DFT results

AlB2-type YB2 [P6/mmm] / PBE / lowest ω_opt(Γ) (< 0 if imaginary): 347.5 cm⁻¹
trigonal ZrSiC2 [P3m1] / PET-MAD-S 1.6 (machine-learned potential) / lowest ω_opt(Γ) (< 0 if imaginary): 40.23 cm⁻¹
rhombohedral CdZnS2 [R3m], biaxial ε∥ = -0.5%, (10-10) plane / PET-OMat-S (machine-learned potential) / lowest ω_opt(Γ) (< 0 if imaginary): 53.74 cm⁻¹
tetragonal B2Te5 [I4/m] / PBEsol / lowest ω_opt(Γ) (< 0 if imaginary): 86.95 cm⁻¹
cubic SrH2 [Fm-3m] / PBE / lowest ω_opt(Γ) (< 0 if imaginary): 593.2 cm⁻¹ / mean clamped-ion dielectric constant: 3.594 / directionally averaged long-wavelength refractive index: 1.896 / birefringence (ne − no): 0.000
orthorhombic YScIn2N4 [Pmmm] / PET-MAD-S 1.6 (machine-learned potential) / lowest ω_opt(Γ) (< 0 if imaginary): 113.9 cm⁻¹
tetragonal BaTiO2Te [I4mm] / MACE-MPA-0 (machine-learned potential) / lowest ω_opt(Γ) (< 0 if imaginary): -205.4 cm⁻¹
monoclinic GaAl3N4 [Pm], biaxial ε∥ = -2%, (010) plane / PBEsol / lowest ω_opt(Γ) (< 0 if imaginary): 174.7 cm⁻¹ / mean clamped-ion dielectric constant: 4.807 / directionally averaged long-wavelength refractive index: 2.192
TiMoN2 [P4/mmm] / PBEsol / lowest ω_opt(Γ) (< 0 if imaginary): -226.9 cm⁻¹
rhombohedral Pd4Ga3Si [R3] / PET-MAD-S 1.6 (machine-learned potential) / lowest ω_opt(Γ) (< 0 if imaginary): 94.15 cm⁻¹
monoclinic TiW [P2_1/m], biaxial ε∥ = +0.5%, (001) plane / r2SCAN / lowest ω_opt(Γ) (< 0 if imaginary): 134.7 cm⁻¹
tetragonal KLaHf2S6 [P4/mmm] / revPBE / lowest ω_opt(Γ) (< 0 if imaginary): -97.99 cm⁻¹
hexagonal HgZnS2 [P6_3mc] / vdW-DF2 / lowest ω_opt(Γ) (< 0 if imaginary): 24.09 cm⁻¹
rhombohedral Ag2TiWS6 [R3] / MACE-MPA-0 (machine-learned potential) / lowest ω_opt(Γ) (< 0 if imaginary): 39.37 cm⁻¹
trigonal GeSi3 [P3m1], biaxial ε∥ = -2%, (10-10) plane / SevenNet-0 (machine-learned potential) / lowest ω_opt(Γ) (< 0 if imaginary): 109.3 cm⁻¹
chalcopyrite LiInTe2, ε_biax = +4.5% in the (001) plane, all other strains zero / SevenNet-l3i5 (machine-learned potential) / lowest ω_opt(Γ) (< 0 if imaginary): 44.32 cm⁻¹
tetragonal ZrNbCN [P4/mmm] / r2SCAN / lowest ω_opt(Γ) (< 0 if imaginary): 197.1 cm⁻¹
PtNiSi2 [Pmc21], at 5 GPa / PET-OMAD-S (machine-learned potential) / lowest ω_opt(Γ) (< 0 if imaginary): 80.83 cm⁻¹
ZrS2, isolated sheet, both in-plane lattice constants changed by -2% / SevenNet-0+D3(BJ) (machine-learned potential) / lowest ω_opt(Γ) (< 0 if imaginary): 176.2 cm⁻¹
trigonal Ag2ClI [P3m1] / GFN1-xTB (tight binding) / lowest ω_opt(Γ) (< 0 if imaginary): 28.21 cm⁻¹
InGaP2 [P3m1], +3.6% shear strain between [1-100] and [11-20] / PET-OMat-S (machine-learned potential) / lowest ω_opt(Γ) (< 0 if imaginary): 61.09 cm⁻¹
rhombohedral NaNdS2 [R-3m], biaxial ε∥ = +0.5%, (0001) plane / PET-OMat-S+D3(BJ) (machine-learned potential) / lowest ω_opt(Γ) (< 0 if imaginary): 120.8 cm⁻¹
orthorhombic Sb2GeO5 [Cmc2_1] / MACE-MPA-0+D3(BJ) (machine-learned potential) / lowest ω_opt(Γ) (< 0 if imaginary): 47.44 cm⁻¹
cubic ScTaTi4 [F-43m] / PET-OMat-S (machine-learned potential) / lowest ω_opt(Γ) (< 0 if imaginary): -109.2 cm⁻¹
trigonal ZrSe2 [P-3m1], -4.5% [11-20] uniaxial strain, lateral dimensions fixed / LDA / lowest ω_opt(Γ) (< 0 if imaginary): 115.7 cm⁻¹
Zr3Mo2Si3 [P63/mcm] / MACE-MPA-0 (machine-learned potential) / lowest ω_opt(Γ) (< 0 if imaginary): 85.54 cm⁻¹
trigonal HgSiNBi [P3m1] / PBE / lowest ω_opt(Γ) (< 0 if imaginary): 33.49 cm⁻¹
2H-AlCuO2 / PBEsol / lowest ω_opt(Γ) (< 0 if imaginary): 75.02 cm⁻¹ / mean clamped-ion dielectric constant: 5.740 / directionally averaged long-wavelength refractive index: 2.396 / birefringence (ne − no): -0.361; vs experiment: AlCuO2 (R-3m): electronic permittivity = 5.1 (single crystal, in the basal plane, fit to refractive-index dispersion from interference fringes)
rhombohedral PbSnSe2 [R-3m] / MACE-MPA-0 (machine-learned potential) / lowest ω_opt(Γ) (< 0 if imaginary): 37.27 cm⁻¹
monoclinic Al3PAsSb [Cm] / PBE+D4 / lowest ω_opt(Γ) (< 0 if imaginary): 75.78 cm⁻¹
ScAu2 [I4/mmm] / r2SCAN / lowest ω_opt(Γ) (< 0 if imaginary): 91.85 cm⁻¹
Al3PAs2 [I-4m2] / LDA / lowest ω_opt(Γ) (< 0 if imaginary): 92.37 cm⁻¹